First-principles data

Task: estimate the CHGNet 0.3.0 (machine-learned potential) result for rhombohedral NdOF (space group R-3m) (-1.5% biaxial strain in the (0001) plane).
Answer: cell volume per atom 15 Å^3/atom
Experiment gives unstrained NdOF (R-3m) a volume of 14.74 Å³/atom (diffraction).

Q: What does Tersoff (force field) give for CSi9 (space group Cm) (ε_[001] = -2.4%, uniaxial)?
A: The cell volume per atom is 17 Å^3/atom.

Task: estimate the MEAM (force field) result for CrB-type CuZr (ε_[001] = +3%, uniaxial) (remark: doubtful: it relaxed to a cell whose proportions differ from the given one's by over 8%).
Answer: cell volume per atom 18 Å^3/atom

Task: estimate the GW (G0W0@PBE) result for HfZrSnO6 (space group P3m1).
Answer: calculated minimum vertical band gap 4.237 eV

Q: What does DFT (PBEsol) give for Li2SrSnS4 (space group I-42m) (ε_[100] = -1.2%, uniaxial)?
A: The harmonic average of the effective mass of holes over crystal directions is 0.791 mₑ, the strain energy is 0.669 meV atom⁻¹ and the σ_uniaxial (tensile > 0) is -0.825 GPa.

Task: estimate the DFT (PBE) result for TaCo2Al (space group P4/mmm) (ferromagnetic order) (remark: doubtful: it includes the strain energy of another functional's geometry).
Answer: formation enthalpy -0.3 eV/atom

Q: What does r2SCAN meta-GGA give for BaWO3 (space group Pm-3m)?
A: The calculated energy band gap is 0.0 eV.

Task: estimate the DFT (PBE) result for YLuTa2O8 (space group P2).
Answer: cell volume per atom 13 Å^3/atom

Task: estimate the PET-OMat-S (machine-learned potential) result for In2PSb (space group R3m).
Answer: lowest ω_opt(Γ) (< 0 if imaginary) 26.44 1/cm

Task: estimate the DFT (PBEsol) result for AgIn (space group R-3m) (+2% biaxial strain in the (0001) plane).
Answer: calculated energy band gap 0.0 eV

Task: estimate the CHGNet 0.3.0 (machine-learned potential) result for monoclinic Gd2O3 (-2.4% isotropic strain within the (001) plane).
Answer: cell volume per atom 14 Å^3/atom
Experimentally, unstrained Gd2O3 (Ia-3) has a volume of 15.80 Å³/atom (293 K, diffraction).

Task: estimate the r2SCAN+rVV10 result for Ru (space group Fm-3m).
Answer: density of states within about 0.2 eV of the Fermi energy 1.024 states/eV per atom, average Fermi velocity 7.125 10⁵ m/s, GH 194.4 GPa, modulus of elasticity (Hill average) 490.2 GPa, C11 510.3 GPa and C12 257.8 GPa
Experimentally, Ru (P63/mmc) has a Young's modulus of 412 GPa (approximate). Experimentally, Ru (hcp, P63/mmc) has a shear modulus of 173 GPa (298 K, annealed).

Q: What does DFT (PBEsol) give for CaAl2HfO6 (space group Pmma) (ordered Pmma structure with 33% unlike-atom pairs)?
A: The volumetric mass density is 6.286 g/cm3, the mean nearest-neighbour (NN) spacing is 1.921 Å, the length of lattice vector a is 5.133 Å, the cell length b is 7.412 Å and the lattice parameter c is 5.117 Å.

Q: What does DFT (PBEsol) give for TiCl2 (space group Fm-3m)?
A: The GH is 33.64 GPa, the modulus of elasticity (Hill average) is 86.33 GPa, the maximum atom-resolved spin moment is 1.606 μ_B, the polycrystalline Poisson's ratio ν (Hill average) is 0.283, the longitudinal wave velocity of the polycrystalline aggregate is 5.686 km s⁻¹ and the aggregate shear-wave velocity VS is 3.127 km s⁻¹.

Q: What does DFT (PBE) give for HfTaCN (space group R3m)?
A: The density of states within about 0.2 eV of the Fermi energy is 0.301 states/eV per atom and the average Fermi velocity is 7.528 10⁵ m/s.

Q: What does DFT (PBEsol) give for hcp Ni (space group P63/mmc) (biaxially strained by -2.4% in the (11-20) plane, cell otherwise fixed) (remark: without LO-TO splitting)?
A: The ω_max(Γ) is 347 1/cm.

Q: What does revPBE give for Sc2CS (space group P3m1)?
A: The calculated energy band gap is 1.3 eV.

Q: What does rev-vdW-DF2 give for W3MoSe8 (space group P-6m2) (+1.5% uniaxial strain along [1-100])?
A: The length of lattice vector a is 3.338 Å, the lattice parameter c is 26.08 Å, the volumetric mass density is 8.520 g/cm3, the mean nearest-neighbour (NN) spacing is 2.544 Å, the shortest W–neighbor distance in the first coordination shell is 2.546 Å and the maximum distance from W to its first-shell neighbors is 2.558 Å.

Q: What does SevenNet-0+D3(BJ) (machine-learned potential) give for ordered Ba0.5Sr0.5ZrO3 (space group Amm2)?
A: The lowest ω_opt(Γ) (< 0 if imaginary) is -29.44 1/cm.

Q: What does r2SCAN meta-GGA give for BaB2VO6 (space group R-3)?
A: The total magnetic moment per atom is 0.1 Bohr magnetons per atom.

Q: What does r2SCAN meta-GGA give for GeCu2O4 (space group I-42m) (remark: doubtful: it includes the strain energy of another functional's geometry)?
A: The formation enthalpy is -1.1 eV/atom.

Q: What does DFT (PBE) give for InGaZnO4 (space group R3m) (+2% isotropic strain within the (0001) plane)?
A: The ε⊥ (normal to the (0001) plane) is -1.909 %.

Task: estimate the vdW-DF-cx result for HfTaGe2Si2 (space group C2).
Answer: cell volume per atom 16 Å^3/atom

Q: What does HSE03 give for KLi2AuO2 (space group P1)?
A: The calculated energy band gap is 3.3 eV.